Calculated properties

Formula; Symmetry; System; Method; Result; expt.
orthorhombic GeS; Pnma, orthorhombic; two-dimensional structure, 2-layer slab; LDA; IP 4.82 eV; GeS (orthorhombic (GeS-type, Pnma)): ionisation energy = 5.7 eV (photoemission)
Al3CuNi2 (010) surface; Cmmm, orthorhombic; 12.3 Å thick layer; GGA-PBEsol; "mean distance to the closest neighbouring atom 2.463 angstrom; geometric slab thickness excluding atomic radii 10.54 angstrom; shortest interatomic distance 2.405 angstrom"; -
SSeZn2; R3m, rhombohedral; -; GGA-PBEsol; "unit-cell parameter a 3.887 angstrom; c lattice constant 19.07 angstrom; volumetric mass density 4.828 g/cm³; mean distance to the closest neighbouring atom 2.350 angstrom; shortest interatomic distance 2.317 angstrom"; -
S3Sc4Se3; -; neutral selenium-on-sulfur antisite (Se_S) (6-fold site) in a sheet, periodic cell with 20 atoms; HSE; "theoretical widest band gap in the vicinity of the Fermi level 2.415 eV; theoretical E_LUMO − E_HOMO 2.415 eV"; -
wurtzite AsGa (11-20) surface; -; 4.1 Å thick layer; HSE06@PBE; theoretical min. direct gap 2.445 eV; bulk AsGa (F-43m): band gap = 1.43 eV (bulk)
CdS; P63/mmc; -; HSE06@PBE; theoretical min. direct gap 1.496 eV; CdS (P63mc): band gap = 2.42 eV
alpha-P2W (100) surface; -; 14.9 Å thick layer; optB88-vdW; D(E) averaged from about 0.2 eV below to about 0.2 eV above EF 0.447 states/eV per atom; -
Ga2SeS; R3m; Cd substituting for Ga (next to 1 Ga and 3 S), 7.14% Cd; PBE+D3(BJ); "unit-cell parameter a 3.722 angstrom; c lattice constant 22.98 angstrom; average of the 4 shortest interatomic distances from the doping site 2.563 angstrom; relative change in volume per atom 0.218 %"; -
F2Sn (001) surface; P4_12_12, tetragonal; 10.6 Å thick layer; GGA-PBE; theoretical electronic band gap 3.26 eV; -
PbBi2SnO6; R3; La substituting for Bi (site 2 of 2), 1 in 8; LDA; unit-cell parameter a 5.990 angstrom; -
SSe2Te2Zn5; Cm, monoclinic; -; Stillinger-Weber (force field); mean atomic volume 24.5 Å³ per atom; -
antifluorite Na2Se (110) surface; -; 4.8 Å thick layer; LDA; surface formation energy 0.42 J/m^2; -